Computed values

Calculations on B₇N₄P₃ (space group I4̄m2) (+3% uniaxial deformation along [100], cell otherwise fixed) with GFN1-xTB (tight binding) yield a hole effective mass (harmonic mean over directions) of 0.525 m₀, a strain energy per atom of 12.35 meV atom⁻¹ and a uniaxial stress (+ tensile, − compressive) of 15.36 GPa.
Calculations on RbInI₄O₁₂ (space group C2) with MACE-MPA-0 (machine-learned potential) yield a shear modulus (VRH average) of 8.61 GPa, a Young's modulus (Voigt–Reuss–Hill average) of 20.97 GPa, a Hill-averaged Poisson ratio of 0.217, a polycrystalline longitudinal sound velocity of 2.354 km s⁻¹, a polycrystalline transverse sound velocity of 1.415 km s⁻¹ and a Debye characteristic temperature from elastic data of 173.7 K.
With HLE16, we obtain for rhombohedral In₂O₃ a computed Eg of 2.20 eV. Measurements on In2O3 (R-3c) find an optical gap of 3.08 eV (rhombohedral (corundum-type), from the matched diffraction card and hexagonal indexing, powder, UV-visible absorption).
Calculations on ScHfAu4Si2 (space group Amm2) with SevenNet-0 (machine-learned potential) (remark: doubtful: it relaxed to a cell whose proportions differ from the given one's by over 8%) yield a cell volume per atom of 17.7 Å^3/atom.
With DFT (LDA), we obtain for CGeSi₃ (space group C2/m) a D(E) averaged from about 0.2 eV below to about 0.2 eV above EF of 0.101 states/eV per atom.
With DFT (LDA), we obtain for KBrCl₆ (space group C2/m) (remark: doubtful) an electron effective mass of 0.52 m₀.
Calculations on SrLuFe2O5 (space group P4/mmm) with DFT-HSE06 yield a computed Eg of 0.00 eV.
Calculations on Pd₃NiSn₂Sb₆ (space group R3̄) (+1.5% biaxial (101̄0) strain at constant perpendicular cell length) with DFT-PBEsol yield a D(E) averaged from about 0.4 eV below to about 0.4 eV above EF of 0.449 states/eV per atom, a strain energy per atom of 6.138 meV atom⁻¹ and an average in-plane stress (tensile positive) of 2.896 GPa.
Calculations on Hf5TiRh8In2 (space group P2/m) with HISS yield a computed Eg of 0.00 eV.
Calculations on TiCoCu (space group I4mm) with DFT-r2SCAN yield a D(E) averaged from about 0.2 eV below to about 0.2 eV above EF of 0.613 states/eV per atom, an average Fermi velocity of 2.675 10⁵ m/s, a DOS spin polarization near EF of -45.25 % and a maximum local spin moment of 1.270 Bohr magnetons.
With DFT-PBEsol, we obtain for Pt₆Ag₂Zn (space group Fmmm) ((001) in-plane biaxial strain of +3.6%) a computed Eg of 0.00 eV.
With DFT-PBEsol, we obtain for Sc₄P₃S (space group Cmmm) ((100) in-plane biaxial strain of -1.6%) a D(E) averaged from about 0.2 eV below to about 0.2 eV above EF of 0.208 states/eV per atom, a strain energy per atom of 6.642 meV atom⁻¹ and an average in-plane stress (tensile positive) of -3.730 GPa.